Calculated properties

| Crystal | Symmetry | System | Method | Remark | Result | measured |
|---|---|---|---|---|---|---|
| theta-Al2O3 | - | nitrogen incorporated on the oxygen sublattice (site 2 of 3), 1-in-18 replacement | PBEsol | - | theoretical maximum gap around the Fermi energy 2.891 eV; theoretical occupied-unoccupied gap 1.358 eV | undoped Al2O3 (θ, C2/m): band gap = 7.4 eV |
| Cs4CdAsP | R3m, No. 160 | - | HSE06@PBE | - | theoretical smallest direct gap 1.520 eV | - |
| Re7B3 | P63mc, No. 186 | - | PBE | - | electronic density of states near the Fermi level (within about 0.4 eV) 0.529 states/eV per atom | - |
| alpha-Co | - | - | PBE | - | ⟨ρλ⟩ (orientational average) 6.208 10⁻¹⁶ Ω m²; basal-plane ρλ 7.222 10⁻¹⁶ Ω m²; ρ0λ along c 4.848 10⁻¹⁶ Ω m² | Co (P63/mmc): product of resistivity and mean free path = 12.2 10⁻¹⁶ Ω m² (film, by Fuchs' model, Fuchs-Sondheimer fit of resistivity against thickness) |
| SnGeS2 | Pmc21, No. 26 | sheet, 2L | rev-vdW-DF2 | doubtful | electron affinity χ 4.1 eV | - |
| BaSrTi2O6 | P4mm, No. 99 | fluorine incorporated on the oxygen sublattice (site 2 of 4), 1-in-24 replacement | PBE | - | unit-cell edge length a 3.978 angstrom; c-axis length 8.054 angstrom; d_avg (doped site to nearest atom) 2.128 angstrom; volume change per atom -0.830 % | - |
| NaMg4LaBi4 | P2/m, No. 10 | - | MS2 | doubtful: it includes the strain energy of another functional's geometry | E_f -0.5 eV per atom | - |
| NbWS3Se | P3m1, No. 156 | - | r2SCAN | - | electronic density of states near the Fermi level (within about 0.4 eV) 0.369 states/eV per atom | - |